Gd3WO6Cl3 (P63/m): calculated and measured properties

### Lattice constant a
| source | value | notes |
|---|---|---|
| PBE+U | 9.244 Å | calculated |
| measured | 9.126 Å | single crystal, single-crystal XRD |

### Lattice constant c
| source | value | notes |
|---|---|---|
| PBE+U | 5.34 Å | calculated |
| measured | 5.267 Å | single crystal, single-crystal XRD |

### Band gap
| source | value | notes |
|---|---|---|
| DFT-r2SCAN | 3.20 eV | calculated |
| measured | 3.65 eV | optical gap, powder, diffuse reflectance |